{"compound": "Hf2Zr7TiZn10", "space_group": "#107", "method": "PBEsol", "calculated band gap [eV]": 0.0}
{"compound": "Cs2CuAuBr6 (100) surface", "space_group": "#139", "system": "15.1 Å film", "method": "r2SCAN+rVV10", "calculated band gap [eV]": 1.0}
{"compound": "Bi2Sb4Se3Te6", "space_group": "Cm", "system": "sheet, 2 layers", "method": "r2SCAN+D3(BJ)", "calculated band gap [eV]": 0.6}
{"compound": "BaYAgSSe2", "space_group": "#63", "method": "HSE06", "calculated band gap [eV]": 2.2}
{"compound": "scheelite-type calcium molybdate (101) surface", "system": "14.2 Å film", "method": "PBEsol", "calculated band gap [eV]": 3.5, "measured": "bulk CaMoO4 (tetragonal scheelite, I41/a): band gap 3.79 eV (powder, UV-vis diffuse reflectance)"}
{"compound": "Sc4AsTe4", "space_group": "C2/m", "system": "(010) surface, 8.0 Å film", "method": "HSE06", "calculated band gap [eV]": 0.0}
{"compound": "fluorite-type PtSn2 (110) surface", "system": "11.4 Å film", "method": "HSE06", "calculated band gap [eV]": 0.0}
{"compound": "Nb5Pd4As4", "system": "(110) slab, about 7 Å thick", "method": "HSE06", "calculated band gap [eV]": 0.0}